Calculated properties

With DFT-PBE, we obtain for the (100) face of ferroelectric orthorhombic HfO2 (d_slab = 7.9 Å) a calculated minimum direct energy gap of 4.168 eV. Experiment gives bulk HfO2 (monoclinic, P21/c) a smallest direct gap of 5.61 eV (powder, 300 K, diffuse reflectance). With HSE06@PBE, we obtain for HfZr3Se8 (space group P-3m1) (remark: doubtful: the step to a band edge, which was taken from another method's bands, may not hold here) a calculated minimum direct energy gap of 1.031 eV. With DFT (LDA), we obtain for the (110) face of zinc-blende SnC (film thickness: 5.3 Å, termination: H) a calculated minimum direct energy gap of 2.652 eV. With LDA+SOC, we obtain for 2H β-GaSe a calculated minimum direct energy gap of 0.717 eV. In experiments on it, the smallest direct gap is 1.97 eV (powder, diffuse reflectance). With HSE06@PBE, we obtain for SnGeN2 (space group Ima2) a calculated minimum direct energy gap of 2.152 eV. Calculations on the (010) face of Al2GaAs3 (space group Imm2) (d_slab = 12.2 Å) with RPBE yield a calculated minimum direct energy gap of 1.721 eV. With SCAN, we obtain for the (110) face of ScGaAlN3 (space group I4mm) (d_slab = 8.6 Å) a calculated minimum direct energy gap of 1.908 eV. With HSE06@PBE, we obtain for SrMgSe2 (space group P4/mmm) a calculated minimum direct energy gap of 1.760 eV.